DFT results

crystal; space group; system; functional; remark; result; experiment
scheelite-type calcium molybdate; -; -; DFT (PBEsol); -; "orientation-averaged shear modulus G 36.7 GPa; isotropic Young's modulus 95.8 GPa; polycrystalline Poisson's ratio ν 0.304; elastic constant C11 144 GPa; elastic constant C12 64.2 GPa; elastic constant C13 48.8 GPa"; shear modulus 40 GPa, Young's modulus 103 GPa, Poisson's ratio 0.291 (293 K, Hill average from single-crystal elastic constants), C11 144 GPa (single crystal, 293 K), C12 64.8 GPa (single crystal, 293 K), C13 46.6 GPa (tetragonal, single crystal, 298 K)
C40 tantalum disilicide; -; -; HSEsol; -; "cell length a 4.747 Å; lattice parameter c 6.527 Å"; a = 4.77, c = 6.55 Å
δ-NaAsSe₂; -; -; hybrid DFT (HSE06); -; ΔE_f -0.61 eV/atom; -
Magnéli phase tetravanadium heptoxide; -; -; DFT (LDA); -; "cell length a 5.305 Å; b-axis length 6.570 Å; lattice parameter c 6.992 Å; lattice angle α 64.03 deg; β angle 69.16 deg; unit cell angle ∠(a, b) 73.55 deg"; a = 5.504 Å (four-circle X-ray diffraction, on the paper's own axes)
cubic GaMo₄S₈; -; -; B3LYP; -; volume per atom 18.8 Å³ per atom; volume 17.77 Å³/atom (diffraction)
hcp Tm; P63/mmc; -; AM05; -; "cell length a 3.508 Å; lattice parameter c 5.448 Å"; a = 3.538, c = 5.551 Å (hcp, 298 K)
cubic silver(I) tungstate; -; -; rVV10; -; ΔE_f -1.39 eV/atom; Ag2WO4 (phase not stated): formation enthalpy -221.2 kcal/mol, or -1.37 eV/atom (298 K)
1T-ZrSe2; P-3m1; -; r2SCAN0; -; frequency of the highest optical mode at Γ with LO–TO splitting 275 1/cm; -
lutetium; P6₃/mmc, hexagonal; -; revPBE+D3; -; "cell length a 3.453 Å; lattice parameter c 5.376 Å"; a = 3.503, c = 5.551 Å (α, hcp)
Cs₃Bi₂I₆Cl₃; P-3m1, trigonal; cell and ions relaxed in r2SCAN+rVV10; G₀W₀@PBE; -; theoretical E_g (direct) 3.32 eV; band gap 2.07 eV
Cs2ZnGe3Se8; P212121; -; r2SCANh; -; volume per atom 31.8 Å³ per atom; volume 30.14 Å³/atom (293 K, diffraction)
zabuyelite (Li2CO3); C2/c; -; hybrid DFT (HSE06); of the electrons alone, at long wavelengths; "optical refractive index 1.51; birefringence 0.139"; refractive index 1.43 (monoclinic, at 589 nm, lower of two listed values)
BaZnP2O7; P-1; -; HSE06+D3; of the electrons alone, at long wavelengths; "optical refractive index 1.67; birefringence 0.0419"; -
Cs2MgGe3Se8; P212121; -; r2SCAN-L; -; ΔE_f -0.81 eV/atom; -
rhombohedral bismuth; R-3m, rhombohedral; -; r2SCAN+D3; -; "orientation-averaged shear modulus G 16.8 GPa; isotropic Young's modulus 43.3 GPa; polycrystalline Poisson's ratio ν 0.286; elastic constant C11 79.6 GPa; elastic constant C12 24.9 GPa; elastic constant C13 23.0 GPa"; shear modulus 12 GPa (cast), Young's modulus 31.9 GPa (rhombohedral), Poisson's ratio 0.33 (isotropic), C11 62.8 GPa (trigonal, single crystal, 293 K), C12 24.7 GPa (301 K), C13 24.5 GPa (301 K)
Bi₂Ga₄O₉; Pbam, orthorhombic; -; vdW-DF-cx; -; "elastic constant C33 203 GPa; elastic constant C44 61.9 GPa; elastic constant C66 70.6 GPa"; -